Simulation summary

| crystal | symmetry | system | measured | functional | remark | result |
|---|---|---|---|---|---|---|
| lithium iodate | #173 | - | formation enthalpy -120.31 kcal/mol, or -1.0434 eV/atom (298 K) | DFT-r2SCAN | - | formation energy -1.03 eV per atom |
| MgBiSb2 | P4/mmm | - | - | r2SCAN+rVV10 | - | least plasma energy over polarisations 6.73 eV; share of sunlight that a flat surface absorbs 10 %; plasmonic quality −ε1/ε2 at 300 nm 0.00 |
| CsInTe2 | #140 | - | - | r2SCAN+rVV10 | without LO-TO splitting | highest zone-center phonon frequency 186 cm⁻¹ |
| BaTb2ZnO5 | #62 | - | - | DFT-r2SCAN | 4f levels left out | computed band gap 3.60 eV |
| RbSr2Nb3O10 | P4/mmm | - | - | DFT-HSE06 | - | computed band gap 2.99 eV |
| γ-CuI | F-43m | - | band gap 3.12 eV | DD-r2SCANH with spin-orbit coupling | - | computed band gap 2.88 eV |
| Nb2SiB2 | #127 | wavelength: 633, thickness: 10 | - | DFT-PBEsol | - | least plasma energy over polarisations 4.10 eV; ratio of the second-greatest to the greatest of the three principal plasma energies 1; reflectance at 633 nm 54 %; plasmonic quality −ε1/ε2 at 633 nm 0.00; lightness L* 77; redness a* 1 |
| CaNCl | C2/m | - | - | DFT-r2SCAN | - | density 2.43 g/cm³; energy above competing phases 104 meV/atom; cohesive energy 4.35 eV/atom; states at Fermi level 0.24 per eV per atom |
| LiAl2 | #139 | - | - | linear response in PBEsol | - | electron-phonon coupling λ 0.45 |
| lithium cyanamide | #139 | - | - | r2SCAN, of the electrons alone, at long wavelengths | - | refractive index 1.620; birefringence 0.414 |
| LuHf2Rh2Sb3 | #44 | - | - | DFT-r2SCAN | - | density 10.17 g/cm³; energy above competing phases 133 meV/atom; cohesive energy 5.41 eV/atom |
| K3Nb2O6 | #139 | - | - | DFT-r2SCAN | - | volume 15.7 Å³ per atom |
| LiMgGa | #164 | - | - | r2SCAN, for the best-conducting or the mean polarisation | - | energy of the lowest plasmon for the best-conducting or the mean polarisation 12.52 eV |
| NaAu3S2 | #164 | - | - | r2SCAN+rVV10 | - | net magnetic moment 0.00 μB per atom |
| CaAuBi | #186 | - | - | DFT-r2SCAN | - | density 9.43 g/cm³; energy above competing phases 47 meV/atom; cohesive energy 3.36 eV/atom; states at Fermi level 0.05 per eV per atom |
| AcSiBr | P-3m1 | wavelength: 633, thickness: 10 | - | DFT-PBE | - | least plasma energy over polarisations 0.14 eV; reflectance at 633 nm 42 %; plasmonic quality −ε1/ε2 at 633 nm 0.00; lightness L* 68; redness a* 0.00; yellowness b* 11 |
| KNa(NO2)2 | #70 | - | - | DFT-r2SCAN | - | formation energy -0.96 eV per atom |
| YBe2Al2 | P4/nmm | - | - | DFT-r2SCAN | - | energy above competing phases 162 meV/atom; cohesive energy 4.01 eV/atom; states at Fermi level 0.25 per eV per atom |
| Pd2AgH2 | P3m1 | - | - | anisotropic Eliashberg theory in PBEsol | - | superconducting temperature by anisotropic Eliashberg theory 0.2 K |
| LaPt | #225 | - | - | PBEsol, at 300 K with vibrations | - | volume at 300 K with vibrations by PBEsol 26.20 Å³ per atom |
| Mg4PdPt3 | #123 | - | - | DFT-r2SCAN | - | computed band gap 0.00 eV |
| YZrNbN3 | #156 | - | - | r2SCAN+rVV10 | - | least plasma energy over polarisations 4.68 eV; share of sunlight that a flat surface absorbs 32 %; plasmonic quality −ε1/ε2 at 633 nm 1.14; reflectance at 633 nm 75 % |
| CsRbRe2O8 | #82 | - | - | DFT-r2SCAN | - | volume 20.1 Å³ per atom |
| Li7B4 | Immm | - | - | a learned potential, which relaxed it where DFT didn't | - | volume, as a learned potential alone relaxes it 13.14 Å³ per atom; formation energy, as a learned potential alone relaxes it 0.006 eV per atom; energy above rivals, as a learned potential alone relaxes it 167 meV per atom |